First-principles data

Task: estimate the r2SCAN meta-GGA result for PbGeC<sub>2</sub> (P-4m2).
Answer: enthalpy of formation 0.93 eV per atom

Q: What does DFT (PBE) give for NiCu2Zn (P4/mmm) (+3% uniaxial strain along [001], other dimensions held)?
A: The calculated band gap E<sub>g</sub> is 0.00 eV.

Task: estimate the DFT-LDA result for LiSi<sub>2</sub>N<sub>3</sub> (Cmc2<sub>1</sub>) (+3.38% shear strain between [100] and [001]).
Answer: static k value 8.6

In experiments on LiGaSe2 (Pna21), the volume is 22.98 Å³/atom (diffraction).
Task: estimate the DFT (PBE) result for LiGaSe<sub>2</sub> (lithium gallium selenide) (Ibam).
Answer: V/N 26.3 Å3/atom

Task: estimate the DFT (PBEsol) result for IrCo2Cu2Al10 (P4mm) (+3% biaxial strain in the (001) plane).
Answer: calculated band gap E<sub>g</sub> 0.00 eV

Q: What does DFT-LDA give for GeSc2Se2Te2 (I-4m2) (-0.8% biaxial strain in the (001) plane)?
A: The calculated band gap E<sub>g</sub> is 0.00 eV.

Q: What does SevenNet-l3i5 (machine-learned potential) give for Mg<sub>3</sub>ScGaO<sub>6</sub> (R3m)?
A: The V/N is 11.9 Å3/atom.

Q: What does MACE-MPA-0 (machine-learned potential) give for InGa<sub>2</sub>BN<sub>4</sub> (Cm) (at 5 GPa)?
A: The V/N is 10.7 Å3/atom.

As measured, SiC (4H polytype, P63mc) has a band gap of 3.26 eV.
Task: estimate the HSE06@PBE result for 19H-SiC (P3m1).
Answer: calculated band gap E<sub>g</sub> 2.91 eV

Task: estimate the DFT (PBEsol) result for ZrS<sub>2</sub> (zirconium disulfide) (Pca2<sub>1</sub>).
Answer: calculated min. direct gap 1.112 eV

Q: What does LDA (VWN) give for NiSi2 (Fm-3m) (-2.4% uniaxial strain along [001], other dimensions held)?
A: The DOS within ~0.2 eV of E<sub>F</sub> is 0.287 states/eV per atom and the mean Fermi velocity ⟨v<sub>F</sub>⟩ is 6.456 10⁵ m/s.

Q: What does DFT (PBE) give for a two-dimensional structure of GeS (germanium monosulfide) (on the lattice of GeSe)?
A: The nearest-neighbor distance averaged over all atoms is 2.392 Å, the thickness d from the bottommost to the topmost atom is 2.463 Å and the average distance from the S site to its 3 nearest neighbors is 2.506 Å.